Calculated properties

We ran AM05 on GdRu2 (P63/mmc) and found that its E_f is -0.20 eV/atom. Experimentally, it has a formation enthalpy of -65.1 kJ/mol (powder, direct synthesis calorimetry). We ran r2SCAN on ErPO4 (I41/amd) (remark: without LO-TO splitting) and found that its top zone-centre optical mode is 1065 cm⁻¹. Experimentally, ErPO4 (I41/amd) has a highest zone-centre phonon of 1060 cm⁻¹ (single crystal, 295 K, polarised Raman scattering). When the cesium antimonide Cs₂Sb (Pnma) (at the r2SCAN+rVV10 geometry) is calculated with DD-r²SCANH with spin-orbit coupling, the calculated Eg is 1.18 eV. When KAg₂SbS₄ (I4̄2m) is calculated with r2SCAN, the E_f is -0.49 eV/atom. We ran optB86b-vdW on Nb₂SnC MAX phase and found that its bulk modulus K is 169 GPa. As measured, it has a bulk modulus of 180 GPa (211 MAX phase, hexagonal, powder, 300 K, high-pressure synchrotron XRD in DAC). When Ni2TiIn (Fm-3m) is calculated with r2SCAN, the E_f is -0.37 eV/atom. Experimentally, it has a formation enthalpy of -114 kJ/mol (by high-temperature direct reaction calorimetry). We ran r²SCAN+D3 on chalcopyrite MgSiP₂ (I4̄2d) and found that its volume is 20.6 Å^3/atom. Experiment gives it a volume of 20.65 Å³/atom (diffraction). We ran revPBE+D3 on α-Mg₃Sb₂ and found that its E_f is -0.36 eV/atom. Experimentally, it has a formation enthalpy of -71.74 kcal/mol (α, 298 K). When CuSCN (Pbca) is calculated with PBE, the a is 6.707 angstrom, the b-axis length is 11.027 angstrom and the unit-cell parameter c is 7.266 angstrom. In experiments on it, a = 6.662, b = 10.994, c = 7.224 Å (diffraction, on the paper's own axes). We ran PBE0 on BiMg2VO6 (Pnma) and found that its high-frequency dielectric constant is 3.55. We ran B3LYP on cochromite (CoCr₂O₄) and found that its spin magnetic moment μS on the cobalt atom is 2.48 μB and its spin magnetic moment μS on the chromium atom is 2.46 μB. When CdCl2-type NiI2 (R-3m) is calculated with MS2, the calculated Eg is 1.28 eV. In the lab, NiI2 (R-3m) shows a band gap of 1.8 eV (single crystal, 100 K, photoconductivity). We ran OFR2 on Tl₃AsSe₃ (R3m) and found that its a is 9.876 angstrom and its unit-cell parameter c is 7.083 angstrom. In the lab, it shows a = 9.87, c = 7.094 Å (single crystal). We ran HSEsol on InTe (Fm-3m) and found that its E_f is -0.35 eV/atom. As measured, InTe (I4/mcm) has a formation enthalpy of -17.2 kcal/mol (298 K). When RbBa2P5O15 (Pc) is calculated with revPBE+D3, the volume is 15.3 Å^3/atom. Experimentally, it has a volume of 14.94 Å³/atom (173 K, diffraction). We ran B3LYP on half-Heusler ZrCoSb and found that its single-crystal elastic constant C33 is 268 GPa, its single-crystal elastic constant C44 is 68.0 GPa and its single-crystal elastic constant C66 is 68.0 GPa. We ran BLYP on LiCaAlF₆ (LiCAF) and found that its volume is 12.3 Å^3/atom. When it is measured, the volume is 11.63 Å³/atom (diffraction). We ran B3LYP on Ba3MgSb2O9 (P63/mmc) and found that its calculated minimum direct band gap is 4.87 eV. We ran PBE on TlTaS3 (Pnma) and found that its E_f is -0.81 eV/atom. When inyoite (CaB₃O₃(OH)₅·4H₂O) is calculated with revPBE+D3, the single-crystal elastic constant C33 is 54.4 GPa, the single-crystal elastic constant C44 is 20.8 GPa and the single-crystal elastic constant C66 is 16.7 GPa. We ran r²SCANh on ZrB12 (Fm-3m) and found that its bulk modulus K is 243 GPa. As measured, ZrB12 (Fm-3m) has a bulk modulus of 234 GPa (from elastic constants measured at low temperature). When B1 NbC is calculated with r²SCAN+rVV10 (remark: the same as without the splitting, since it is a metal in r²SCAN+rVV10), the highest Γ-point phonon frequency including LO-TO splitting is 519 cm⁻¹. We ran rVV10 on the thallium mercury telluride Tl₂Hg₃Te₄ (C2/c) and found that its E_f is -0.15 eV/atom. When NaCl-type SrO is calculated with RPBE, the a is 5.257 angstrom. When it is measured, a = 5.16 Å (cubic).